DFT results

1. Al1 Br1 Se1 in Pnma, orthorhombic: HSE06+D3 calculated band gap 4.0 eV
2. Cu1 P1 Se1 in Pnma, orthorhombic: r2SCANh calculated band gap 0.0 eV
3. Be1 Cu2 Se4 Si1 in I-4, tetragonal: DFT (r2SCAN) calculated band gap 1.6 eV
4. Ag1 Bi2 K1 O4 in C2/m, monoclinic: hybrid DFT (HSE06) calculated band gap 3.0 eV
5. K2 Se3 Ti1 in Cmcm, orthorhombic: HSEsol calculated band gap 1.6 eV
6. Br6 Se3 W1 in P-1, triclinic: hybrid DFT (HSE06) calculated band gap 0.4 eV
7. B2 Gd2 Ir5 Sn1 in P4/mbm, tetragonal: DFT (r2SCAN) calculated band gap 0.0 eV
8. lead metastannate in P-31m, trigonal: hybrid DFT (HSE06) calculated band gap 3.9 eV [experiment: PbSnO3 (Fd-3m): band gap = 2.8 eV (powder, UV-vis diffuse reflectance)]
9. F2 O4 Pb2 Se1 in C2/c, monoclinic: DFT (r2SCAN) calculated band gap 3.7 eV
10. As4 Ir3 Os3 Sr1 in P-6m2, hexagonal: DFT (PBE) calculated band gap 0.0 eV
11. F6 Fe1 Na1 Ni1 in R3, rhombohedral: DFT (PBE) calculated band gap 0.8 eV
12. CsBa2BrCl4 in I4/mcm: hybrid DFT (HSE06) calculated band gap 6.1 eV